DFT results

formula  symmetry  system  functional  theoretical widest gap near the Fermi level [eV]  theoretical gap between filled and empty levels [eV]  experiment
ordered KCl₀.₆Br₀.₄  R-3m  Sr substituting for K (SrK) (site 3 of 3), 20% Sr doping  WC  3.149  0.000  -
BeCdZn₂S₄  P3m1  -  HSE06  2.988  2.988  -
Mg₆As₂BiSb  C2  -  HSE06@PBE  1.172  1.172  -
TiSn₂S₄Se₂  P3m1  -  HSE06  0.898  0.898  -
Tl₂ZnGeSe₄  I-42m  -  PBE  0.238  0.238  -
PbFCl-type BaFBr  -  -  PBEsol  4.659  4.659  optical gap = 7.6 eV (excitation spectrum threshold)
CdSe  Cmc2₁  at a (11-20) biaxial strain of -0.8%  HSE06@PBE  1.449  1.449  unstrained CdSe (wurtzite, P63mc): band gap = 1.73 eV
Rb₃NaMg₄F₁₂  Im-3m  neutral interstitial H atom (Hᵢ), simulation box of 40 atoms  PBE+U+D3  3.318  3.318  -